DFT results

formula; space group; case; theory; remark; result; measured
m-LaVO4(001)/hexagonal CdS(11-20) heterojunction; -; -; r2SCAN+rVV10 with HSE06 band edges; -; "VBO (LaVO4 relative to CdS) -2.17 eV; CBO (LaVO4 relative to CdS) 0.760 eV"; -
Gd/CdZnTe2(110) stack; -; -; r2SCAN with HSE06 band edges; "this method failed a lab check: a barrier's change between two contacts on one III–V crystal; this method failed a lab check: a barrier's change between two nitrides or other such compounds on Si or Ge; 4f levels left out"; "electron Schottky barrier 0.539 eV; hole Schottky barrier 0.938 eV"; -
Ti5Re2B6; Cmmm; partner: Cu(111); r²SCAN; -; "W_adh with Cu(111) (DFT, r²SCAN) 3.58 J m-2; Wad/W_coh with Cu(111) (r2SCAN) 1.14"; -
AlB2-type hafnium diboride; P6/mmm; -; r²SCAN; -; bulk modulus K 257 GPa; bulk modulus = 282 GPa (powder, radial X-ray diffraction under pressure)